Computed values

Crystal & Symmetry & System & Method & Remark & Result & experiment \\
\hline
cubic cesium calcium chloride & - & - & DFT-PBE & - & incompressibility 24 GPa & bulk modulus = 25.3 GPa (cubic perovskite, 290 K, high-pressure neutron powder diffraction) \\
chalcopyrite lithium indium diselenide & - & - & revPBE & - & average volume per atom 27.8 Å³/atom & - \\
MgNi2O4 & Fddd & on the lattice of MgMn2O4 & DFT-PBE & - & net spin moment 0.00 μ_B/atom & - \\
LiFePO4 & I-4 & spins ferromagnetic & HSEsol & - & highest spin magnetic moment among all atomic sites 3.622 μ_B & LiFePO4 (olivine, Pnma): ordered moment = 3.93 μB (single crystal, for Fe, 10 K, single-crystal neutron diffraction) \\
tetragonal Cd$_{2}$SSe & P$\bar{4}$m2, #115 & uniaxially strained by +2% along [100] & Stillinger-Weber (force field) & - & strain-induced change in total energy 2.903 meV atom⁻¹; axial stress under uniaxial loading (tensile positive) 1.767 GPa & - \\
hexagonal lithium antimonide & - & - & GW (G0W0@PBE) & - & theoretical direct band gap 2.624 eV & Li3Sb (Fm-3m): smallest direct gap = 3.1 eV (film, optical) \\
rhombohedral Li$_{3}$SI & R3, #146 & - & PET-MAD-S 1.6 (machine-learned potential) & - & shear modulus (VRH average) 13.91 GPa; VRH Young's modulus 35.18 GPa; C$_{11}$ 43.73 GPa; C$_{12}$ 13.64 GPa; C$_{13}$ 16.26 GPa; C$_{33}$ 45.04 GPa & - \\
tetragonal TaCoNiAl & P4mm, #99 & - & DFT-PBEsol & - & electronic DOS in a window of about ±0.2 eV centered on the Fermi energy 0.671 states/eV per atom; average band velocity magnitude at E$_{F}$ 3.562 10⁵ m/s & - \\
SrAl2HfO6 & P4/mmm & - & MACE-MPA-0 (machine-learned potential) & - & average volume per atom 10.3 Å³/atom & - \\
KI & P63/mmc & at 2 GPa & HSE06@PBE & - & theoretical electronic band gap 4.95 eV & KI (rocksalt, Fm-3m) at ambient pressure: band gap = 6.0 eV \\
monoclinic GeSi$_{3}$O$_{8}$ & C2/m, #12 & - & SevenNet-0 (machine-learned potential) & - & formation energy from the elements -2.38 eV atom⁻¹ & - \\
rhombohedral Ta$_{3}$Nb$_{2}$C$_{5}$ & R$\bar{3}$m, #166 & uniaxially strained by -1% along [11$\bar{2}$0] & DFT-PBEsol & - & lattice parameter a 3.138 Å; cell parameter along the c axis 38.65 Å; mass density 11.99 g cm⁻³; mean NN distance 2.212 Å; minimum distance from Nb to its nearest neighbors 2.215 Å; longest Nb bond length in the first coordination shell 2.234 Å & - \\
tetragonal Hf$_{3}$Ti$_{5}$N$_{8}$ & P4/mmm, #123 & - & DFT-PBE & - & mass density 8.765 g cm⁻³; mean NN distance 2.157 Å; lattice parameter a 4.384 Å; cell parameter along the c axis 8.742 Å & - \\
orthorhombic CdZnSSe & Pmm2, #25 & uniaxially strained by +1.2% along [010] & CHGNet 0.3.0 (machine-learned potential) & - & strain-induced change in total energy 0.504 meV atom⁻¹; axial stress under uniaxial loading (tensile positive) 0.456 GPa & - \\
tausonite (strontium titanate) & - & ε$_{biax}$ = -1% in the (001) plane & DFT-PBE & - & average volume per atom 12.1 Å³/atom & unstrained SrTiO3 (Pm-3m): volume = 11.85 Å³/atom (diffraction) \\
hcp zinc & - & uniaxially strained by +2% along [0001] & DFT-PBEsol & - & lowest Γ-point phonon frequency excluding acoustic modes (imaginary reported as negative) 66.32 cm-1 & - \\
trigonal HfZrNbN$_{3}$ & P3m1, #156 & uniaxially strained by +3% along [0001] & DFT-PBE & doubtful & strain-induced change in total energy 9.543 meV atom⁻¹ & - \\
monoclinic Mg$_{3}$Zn$_{2}$Cd$_{3}$Se$_{8}$ & Pm, #6 & - & PET-OMat-S (machine-learned potential) & - & shear modulus (VRH average) 17.95 GPa; VRH Young's modulus 47.71 GPa; Voigt-Reuss-Hill Poisson ratio ν$_{VRH}$ 0.329; speed of sound (longitudinal, polycrystalline) 3.966 km s⁻¹; transverse sound velocity v$_{t}$ of the polycrystalline aggregate 2.001 km s⁻¹; Debye characteristic temperature from elastic data 222.2 K & - \\
Co3PtNi4Si4 & Pm & +1.2% shear strain between [010] and [100] & DFT-PBE & doubtful & electronic DOS in a window of about ±0.4 eV centered on the Fermi energy 0.623 states/eV per atom & - \\
orthorhombic TiW & Cmmm, #65 & uniaxially strained by -3% along [010] & DFT-PBE & - & electronic DOS in a window of about ±0.2 eV centered on the Fermi energy 1.431 states/eV per atom; average band velocity magnitude at E$_{F}$ 3.909 10⁵ m/s; strain-induced change in total energy 11.58 meV atom⁻¹; axial stress under uniaxial loading (tensile positive) -7.291 GPa & - \\
monoclinic ZnTi$_{2}$P$_{2}$Cl$_{2}$ & Cm, #8 & - & PET-OMat-S (machine-learned potential) & - & formation energy from the elements -0.88 eV atom⁻¹ & - \\
tetragonal molybdenum monoboride & - & uniaxially strained by +2% along [100] & DFT-PBEsol & - & theoretical electronic band gap 0.00 eV & unstrained MoB (α, I41/amd): band gap = 0 eV (metallic, no gap) \\
hexagonal titanium aluminide & P$\bar{6}$m2, #187 & ε$_{biax}$ = +2% in the (0001) plane & DFT (LDA) & - & electronic DOS in a window of about ±0.2 eV centered on the Fermi energy 1.300 states/eV per atom; average band velocity magnitude at E$_{F}$ 2.888 10⁵ m/s; strain-induced change in total energy 8.595 meV atom⁻¹; average in-plane normal stress (+ tensile, − compressive) 3.774 GPa & - \\
monoclinic CaMnSSe & Cm, #8 & uniaxially strained by -1.6% along [100] & AM05 & - & net spin moment 0.00 μ_B/atom & - \\